Crystal  Symmetry  System  Functional  Volume [Å³/atom]  experimental value
AuInGeS4  I-4, #82  -  GAM  26.0  -
Cu3Ni3Sn2  Pm, #6  -2.4% biaxial strain in the (010) plane  PET-MAD-S 1.6 (machine-learned potential)  12.8  -
Ga4TaNb3O16  C2, #5  -2.4% uniaxial strain along [001]  r²SCAN  10.5  -
β-Ga2Se3  Cc, #9  -  PET-OMat-S (machine-learned potential)  26.2  volume = 24.56 Å³/atom (diffraction)
LuNiPd3In  R3m, #160  -  PBEsol  16.3  -
AuAg6  R-3m, #166  -  PBEsol  16.8  -
PtS2  R-3m, #166  at 2 GPa  LDA  20.1  PtS2 (P-3m1) at ambient pressure: volume = 18.26 Å³/atom (diffraction)
Ca4SbBr5  C2/m, #12  -  HSE06  34.3  -
Sc2HfAs3  I4/mmm, #139  -  PET-OMat-S (machine-learned potential)  20.3  -
AsS2  P-3m1, #164  -  LDA  18.9  -
C7H6N2  P21, #4  at 2 GPa  HSE06+D3  8.5  C7H6N2 (P21) at ambient pressure: volume = 9.55 Å³/atom (110 K, diffraction)
Pt3Ag2Cu2  C2/m, #12  -  HSE06  15.0  -
Fr4CaP2  R-3m, #166  -  PBEsol  50.0  -
CuPtNi2Al2  Amm2, #38  -  PET-OMat-S (machine-learned potential)  12.8  -
Pt2Te3  R-3m, #166  -  r2SCAN+D3(BJ)  23.8  volume = 23.54 Å³/atom (diffraction)
InGaSe2Te  Cm, #8  -  r2SCAN+D3(BJ)  27.4  -